Calculated properties

LaAuAl (space group P-6m2)
functional: r2SCAN
volume: 24.1 Å³ per atom

Eu2HClF2 (space group Pmn21)
functional: r2SCAN+U, with Eu²⁺ and U = 5 eV
band gap with the 4f electrons by r2SCAN+U: 3.41 eV

Li6Ba10W5O28 (space group I-4)
functional: HSE06
computed least direct gap: 4.26 eV
computed band gap with spin-orbit coupling: 4.22 eV
density: 6.52 g/cm³
energy above competing phases: 45 meV/atom

Sb2O3 (space group P42/m)
functional: PBE
density: 5.93 g/cm³
cohesive energy: 4.10 eV/atom
experimental value: Sb2O3 (phase not stated): density = 5.7 g/cm³ (powder, relative density of pigment), cohesive energy = 4.14 eV per atom (heats of formation)

ScIrZn2 (space group Fm-3m)
functional: r2SCAN
net moment: 0.00 μB per atom

Ca2ScIr2 (space group Immm)
functional: r2SCAN
net moment: 0.00 μB per atom

Cs4Pu3O12 (space group Immm)
functional: r2SCAN
volume: 21.4 Å³ per atom

GdPt3 (space group P63/mmc)
functional: r2SCAN
volume: 17.7 Å³ per atom
experimental value: GdPt3 (Pm-3m): volume = 17.12 Å³/atom (diffraction)

Li2Cu2HfS4 (space group P-42m)
functional: PBE
net moment: 0.00 μB per atom

Be2MnO3 (space group Imm2)
functional: r2SCAN
volume: 8.4 Å³ per atom

LiSnBO3 (space group P-1)
functional: r2SCAN
energy of formation: -2.16 eV per atom

PmAu5Zn (space group P4/nmm)
functional: r2SCAN
energy of formation: -0.53 eV per atom

MnP2O7 (space group Pa-3)
functional: r2SCAN+U
net moment: 0.30 μB per atom

Mn2VO5 (space group C2/c)
functional: r2SCAN+U
lead of parallel spins over the best other order: -12 meV per magnetic atom

LiRh2Si2 (space group P4/mbm)
functional: r2SCAN
energy of formation: -0.79 eV per atom

KLaIrH5 (space group P4/nmm)
functional: r2SCAN
net moment: 0.00 μB per atom